Formula	Symmetry	System	Theory	Remark	Result	lab value
rhombohedral Ga₄In₃P₆As	R3m	(0001) in-plane biaxial strain of +3%, no out-of-plane cell relaxation	HSE06	-	lowest q = 0 optical phonon frequency ν_opt (minus sign if imaginary) 37.35 cm⁻¹	-
tetragonal CdBe₄Te₅	I4̄m2	under uniaxial strain of +1.6% in the [001] direction	HSE06	-	calculated direct band gap 2.546 eV; ΔE vs. the undeformed cell 1.397 meV per atom; uniaxial stress σ (positive in tension) 1.151 GPa	-
ilmenite-type sodium metaniobate	-	-	vdW-DF2	-	calculated direct band gap 3.889 eV	NaNbO3 (Pbcm): smallest direct gap 4.45 eV (295 K, spectroscopic ellipsometry)
orthorhombic PtCa₂O₄	Cmmm	-	HSE06	-	E_f -2.09 eV/atom	-
anticotunnite dilithium oxide	-	+1% axial strain along [010] at fixed cross-section	rigid-ion Morse (force field)	-	ΔE vs. the undeformed cell 0.354 meV per atom; uniaxial stress σ (positive in tension) 1.390 GPa	-
hexagonal ZnV₄C₂P	P6̄m2	-	PET-OMAD-S (machine-learned potential)	-	mean atomic volume 11.2 Å³/atom	-
tetragonal Pt₂FeMg	P4/mmm	(001)-plane biaxial strain: +0.5%	rVV10	without LO-TO splitting	highest optical phonon frequency at Γ 290 cm⁻¹	-
NaCl-type sodium bromide	-	under uniaxial strain of +2% in the [110] direction	PBEsol	-	average electron effective mass 0.31 m_e	-